Computed values

Ta2VN3 (No. 174)
functional: PBEsol
ΔHf: -1.47 eV per atom

Ni (Fm-3m)
functional: r2SCAN
mean atomic volume: 10.5 Å³ per atom
experimental value: volume 10.94 Å³/atom (diffraction)

AgCuPdSn (No. 160)
functional: PET-OMAD-S (machine-learned potential)
mean atomic volume: 15.9 Å³ per atom

Ni2In2SnSb (No. 115)
functional: PBEsol
N(E) within ~0.2 eV of EF: 0.440 states/eV per atom

GeS (No. 225)
functional: r2SCAN
remark: doubtful: it includes the strain energy of another functional's geometry
ΔHf: -0.15 eV per atom
experimental value: GeS (Pnma): formation enthalpy -69 kJ/mol (298 K)

NiCuAl2 (P4/mmm), +3.6% biaxial strain in the (001) plane
functional: PBEsol
min. optical phonon freq. at Γ (imag. as negative): 147.2 1/cm

InGa7Se4S4 (No. 8), uniaxial [010] strain of -2%
functional: PBE+D3
energy relative to the unstrained structure: 2.694 meV/atom
applied uniaxial stress (σ > 0 for tension): -1.750 GPa

Pb2Sn4S3Se3 (No. 10), +0.8% (001) biaxial strain
functional: MACE-MPA-0 (machine-learned potential)
energy relative to the unstrained structure: 0.576 meV/atom
mean in-plane stress σ∥ (positive = tensile): 0.421 GPa

V2SeS (No. 59), +0.8% (010) biaxial strain
functional: PBEsol
first-shell S bond distance (max.): 2.320 Å
perpendicular strain ε⊥ along the (010) normal: -0.560 %

CsCl-type LiAu (Pm-3m)
functional: MACE-MPA-0 (machine-learned potential)
mean atomic volume: 15.4 Å³ per atom

Pb3S2Se (No. 164), uniaxial [0001] strain of +0.75%
functional: PBEsol
average transverse strain: -0.259 %

AlCl3 (No. 167)
functional: PBE+D3(BJ)
remark: doubtful: it includes the strain energy of another functional's geometry
ΔHf: -1.51 eV per atom
experimental value: AlCl3 (hexagonal): formation enthalpy -704.2 kJ/mol (298 K)